Calculated properties

Formula, Symmetry, Case, measured, Method, Remark, Result
moganite (SiO2), -, -, -, PBEsol, -, minimum pair distance r_min around Si sites 1.619 Å
Ti3SiO8, P2/m, -, -, HSE03, -, calculated direct band gap 2.753 eV
B2NP, P-6m2, -, -, rev-vdW-DF2, -, lowest zone-centre optic mode frequency (negative when imaginary) -209.7 1/cm
InAl7P5As3, Cm, -, -, vdW-DF-C09, -, cell volume per atom 22.4 Å³ per atom
In4P2AsSb, P-4m2, -, -, MACE-MPA-0 (machine-learned potential), -, cell volume per atom 29.6 Å³ per atom
SnGe3Si2N8, Pm, +3.6% biaxial strain in the (001) plane, -, mBJ, -, calculated direct band gap 3.256 eV
Ba3CaMn4F16, Cm, -, -, PBE+U, -, formation energy per atom -3.57 eV atom⁻¹
HfZr3S8, I-42m, -, -, HSEsol, -, calculated direct band gap 1.891 eV
CdMg3O4, P-4m2, -, -, r2SCAN, doubtful, mean nearest-neighbour (NN) spacing 2.003 Å; unit-cell parameter c 9.441 Å
KLiZnS2, I-4m2, -, -, WC, -, calculated bandgap 2.45 eV
HfPtSe2Te2, P2/m, -, -, MACE-MPA-0 (machine-learned potential), -, cell volume per atom 27.7 Å³ per atom
Er3CoZn10, Immm, -, -, PBE, -, cell volume per atom 17.3 Å³ per atom
BiSbSeTe2, Cm, -, -, PBE+D3(BJ), -, "length of lattice vector a 15.19 Å; b lattice parameter 4.186 Å; unit-cell parameter c 9.443 Å; ρ_calc 7.370 g/cm3; mean nearest-neighbour (NN) spacing 2.859 Å; ∠(a, c) of the conventional cell 93.92 degrees"
W2Se3S, Cm, -3% (100) biaxial strain, -, optB88-vdW, doubtful, effective mass of electrons 0.48 m0
AgBr, F-43m, -, "AgBr (Fm-3m): band gap 2.5 eV (powder, UV-vis diffuse reflectance)", PBE, -, calculated bandgap 1.04 eV
SrPbHf2O6, Pmm2, "(001) in-plane biaxial strain of +3%, no out-of-plane cell relaxation", -, PBE, -, mean in-plane stress (negative in compression) 9.101 GPa